DFT results

| Formula | Symmetry | System | experimental value | Theory | Remark | Result |
|---|---|---|---|---|---|---|
| orthorhombic PbSiSn2 | Pmm2, No. 25 | - | - | PBE | - | cell volume per atom 33.5 A^3/atom |
| orthorhombic Hf3Ni2Si3 | Cmcm, No. 63 | - | - | PW91 | - | density of states within about 0.4 eV of the Fermi energy 0.489 states/eV per atom |
| trigonal CHf2S5Zr4 | P3m1, No. 156 | - | - | SevenNet-0 (machine-learned potential) | doubtful: it relaxed to a cell whose proportions differ from the given one's by over 8% | bulk elastic modulus 135 GPa |
| tetragonal C2MoSi | P-4m2, No. 115 | - | - | PBEsol | - | density of states within about 0.2 eV of the Fermi energy 0.685 states/eV per atom; mean Fermi speed 3.811 10⁵ m/s |
| monoclinic AuBi2PtSn6 | C2, No. 5 | - | - | AM05 | - | density of states within about 0.2 eV of the Fermi energy 0.429 states/eV per atom |
| monoclinic ordered Ga0.25Al0.75N | Cm, No. 8 | ε_biax = -0.5% in the (001) plane | Ga0.25Al0.75N (alloy, wurtzite, P63mc): band gap = 5.25 eV (film, 300 K, deep-UV photoluminescence) | HSE06@PBE | - | calculated E_gap 4.91 eV |
| tetragonal FePt | P4/mmm, No. 123 | - | FePt (chemically ordered): ordered moment = 2.8 μB (for Fe, neutron diffraction) | BLYP | - | density of states within about 0.2 eV of the Fermi energy 0.967 states/eV per atom; DOS spin polarization near E_F -10.73 %; largest single-site spin moment (m_max) 2.748 μB |
| cubic MoTa | Pm-3m, No. 221 | - | - | PBEsol | - | cell volume per atom 16.3 A^3/atom |
| trigonal Co3Cu4Ga | P3m1, No. 156 | - | - | PBEsol | - | density of states within about 0.2 eV of the Fermi energy 0.615 states/eV per atom; DOS spin polarization near E_F -47.30 %; largest single-site spin moment (m_max) 1.611 μB |
| tetragonal NbRu | - | - | volume = 15.88 Å³/atom (diffraction) | WC | - | cell volume per atom 15.6 A^3/atom |
| AlGa3O6 | Cm | - | Al0.5Ga1.5O3 (alloy, monoclinic beta, C2/m): band gap = 5.15 eV (film, XPS energy loss onset) | HSE06@PBE | - | calculated E_gap 4.15 eV |
| cubic AuCr4InS8 | F-43m, No. 216 | - | - | PBEsol | - | cell length a 10.08 angstrom; crystal density 5.033 g/cm^3; mean nearest-neighbour (NN) spacing 2.381 angstrom |
| CsLiWO4 | F-43m | - | - | r2SCAN | - | wavenumber of the lowest-lying optical phonon at the Brillouin zone centre (negative if imaginary) -73.35 cm⁻¹ |
| orthorhombic Al2GaN3 | Immm, No. 71 | - | - | LDA | without LO-TO splitting | ω_max(Γ) 662 cm⁻¹ |
| orthorhombic NbO6Pb2Sc | Pmm2, No. 25 | ε_biax = -1% in the (010) plane | - | PBEsol | - | distance from O to its farthest first-shell neighbor 2.203 angstrom; perpendicular strain ε_⊥ along the (010) normal 0.708 % |
| tetragonal Ba2Hf3O9Sr | P4/mmm, No. 123 | - | - | r2SCAN | - | ΔE_f -3.74 eV per atom |